At the HSE06 hybrid DFT level, orthorhombic SnWO$_{4}$ shows a calculated band gap of 1.9 eV. In experiments on it, the band gap is 1.7 eV (α, orthorhombic).

According to HSE06 hybrid DFT, Sr10Fe10O29 in Pmmm has a calculated band gap of 0.0 eV.

According to PBE0, ordered Ba$_{0.875}$Sr$_{0.125}$O$_{2}$ in I$\bar{4}$2m has a calculated band gap of 4.6 eV.

According to HSE06 hybrid DFT, Na$_{16}$Pt$_{7}$SnH$_{16}$F$_{64}$ in C2/m has a calculated band gap of 4.8 eV.

At the an optimally tuned hybrid level, Ca$_{2}$TiO$_{4}$ in I4/mmm shows a calculated band gap of 4.0 eV.

According to r2SCAN meta-GGA, ScHfOs$_{2}$ in Fm$\bar{3}$m has a calculated band gap of 0.0 eV.

According to r2SCAN0, Ca$_{23}$CdZr$_{4}$O$_{32}$ in Cmmm has a calculated band gap of 6.7 eV.

At the revTPSS level, cubic AuNTi3 in Pm-3m, cubic shows a calculated band gap of 0.0 eV.

According to TASK, Ruddlesden–Popper KLaTiO$_{4}$ has a calculated band gap of 3.3 eV. Experiment gives it a band gap of 4.09 eV (powder).

According to r2SCAN+rVV10, NiIn$_{31}$Sn$_{16}$Se$_{16}$ in P2 has a calculated band gap of 0.1 eV.

At the HSE06 hybrid DFT level, MgGeTeO$_{6}$ in P$\bar{3}$1c shows a calculated band gap of 4.8 eV.

According to HSE06 hybrid DFT, Cs2Gd6N2Te7 in C2/m has a calculated band gap of 1.4 eV.